Simulation summary

We ran PBE on Al2AsSb (P3m1) (+2% uniaxial strain along [0001], other dimensions held) and found that its average nearest-neighbor distance is 2.565 Å, its distance from aluminum to the closest atom in its first coordination shell is 2.527 Å and its d_max from Al to its first coordination shell is 2.730 Å.
When B2NAs (P-4m2) (under biaxial strain of +1% in the (110) plane, other dimensions fixed) is calculated with r²SCAN (remark: doubtful: the differences between the cells may be largely numerical noise or rounding; without LO-TO splitting), the highest optical phonon frequency at Γ is 850 cm^-1.
We ran CHGNet 0.3.0 (machine-learned potential) on SiWO5 (Pm) and found that its lowest optical phonon frequency at Γ (imaginary shown as negative) is 120.7 cm^-1.
When Ta4Ge3C (P-43m) is calculated with PBEsol, the E_form is 0.76 eV atom⁻¹.
When NaK2Cl3 (I4/mmm) ((001) biaxial strain, ε = -3%) is calculated with PBE, the ε⊥ (normal to the (001) plane) is 1.155 %.
We ran PBE on TaAlO4 (I-4m2) and found that its V/N is 11.6 Å³ per atom. Measurements on TaAlO4 (C2/m) find a volume of 11.73 Å³/atom (diffraction).
When ThCo2Ge2 (P4/nmm) is calculated with SevenNet-0 (machine-learned potential), the lowest optical phonon frequency at Γ (imaginary shown as negative) is 52.51 cm^-1.
We ran LDA on GaMn2CrN (P4/mmm) (under biaxial strain of -3% in the (001) plane, other dimensions fixed) (remark: doubtful) and found that its E_strain is 42.24 meV/atom.
We ran r²SCAN on Zn4SSe2Te (P3m1) and found that its V/N is 23.3 Å³ per atom.
When In2Ag9Au (Cmmm) (shear strain of +3.38% between the [001] and [010] directions) is calculated with LDA, the computed energy gap is 0.00 eV.
We ran PBE+D3(BJ) on Mo2W2S5Se3 (Cm) (shear strain of +2.25% between the [001] and [010] directions) and found that its computed energy gap is 0.81 eV.
When NiPd2RuSi4 (Pm) is calculated with PBEsol, the volumetric mass density is 7.465 g/cm3, the average nearest-neighbor distance is 2.369 Å, the lattice parameter a is 5.607 Å, the b-axis lattice constant is 3.116 Å, the c lattice constant is 6.175 Å and the lattice angle β of the conventional cell is 90.48 deg.
When Ag3CuIn8 (C222) (-2.4% uniaxial strain along [100], other dimensions held) is calculated with r²SCAN, the DOS near EF (about ±0.4 eV) is 0.337 states/eV per atom and the uniaxial stress (+ tensile, − compressive) is -2.196 GPa.
When Mn3GeO4 (Cm) (+2% uniaxial strain along [010], other dimensions held) is calculated with rev-vdW-DF2, the DOS near EF (about ±0.2 eV) is 0.437 states/eV per atom, the near-EF spin polarization is 3.32 %, the largest on-site spin moment is 4.236 μ_B, the E_strain is 2.303 meV/atom and the uniaxial stress (+ tensile, − compressive) is 3.624 GPa.
When ordered Hg0.5Zn0.5S (Cm) ((001) biaxial strain, ε = -0.8%) is calculated with PBE, the V/N is 23.2 Å³ per atom.
We ran LDA on Na6SbAsO8 (P23) and found that its direction-averaged hole mass mh (harmonic mean) is 3.957 mₑ.